Simulation summary

Ga7P2As5 (#119), neutral Ga-on-P antisite, 28-atom host supercell, chemical potentials taken from the elemental phases by DFT-LDA (remark: doubtful: it includes the strain energy of another functional's geometry) => E_form 2.10 eV
Pd6Pt2ZnCd3 (I4mm) by GGA-PBEsol => enthalpy of formation -0.29 eV atom⁻¹
Ca3Ga4Al2 (C2/m) by SevenNet-0 (machine-learned potential) => bulk modulus 46 GPa
calcium yttrium sulfide CaYS2 (#194), (11-20) facet, film thickness 7.7 Å by r2SCAN meta-GGA => E_surf 1.08 J m⁻²
intermetallic TiNbMoZn (110) surface (#99), film thickness 4.6 Å by PBEsol+DMFT => maximum PM-phase persistent d-shell moment 0.179 Bohr magnetons, largest instantaneous d-electron local moment 1.780 Bohr magnetons, mass enhancement factor 1.141
rubidium tin oxide Rb2Sn2O3 (#166), neutral O vacancy, 28-atom host supercell, chemical potentials taken from the elemental phases by GGA-PBEsol => E_form 4.03 eV
magnesium zinc oxide Mg2Zn5O7 (#12), Zn-site Ag (site 1 of 3), on 1 of 15 sublattice sites by optB88-vdW => total spin moment per cell 1 Bohr magnetons, highest spin magnetic moment among all atomic sites 0.357 Bohr magnetons
helvite (Be3Mn4Si3O12S) by HSE06 hybrid DFT (remark: not the ground state) => atomic volume 12.4 Å^3/atom; vs observed: volume 12.14 Å³/atom (diffraction)
magnesium iron cobalt oxide MgFeCo3O8 (#166) by HSE06 hybrid DFT => highest spin magnetic moment among all atomic sites 3.909 Bohr magnetons
TaNbMoCr (F-43m), (110) surface, 8.9 Å film by rMS-RPBEl (remark: doubtful: it includes the strain energy of another functional's geometry) => E_surf 2.72 J m⁻²
intermetallic TaMo5 (10-10) surface (#164), film thickness 7.7 Å by r2SCAN meta-GGA => vacuum work function 4.17 eV
SnGe2Si3N8 (#44), neutral N vacancy (next to 2 Ge and 2 Si), 28-atom host supercell by r2SCAN meta-GGA => average outward relaxation of the first-neighbor shell around the defect 0.026 Å, maximum change in position of a host atom 0.186 Å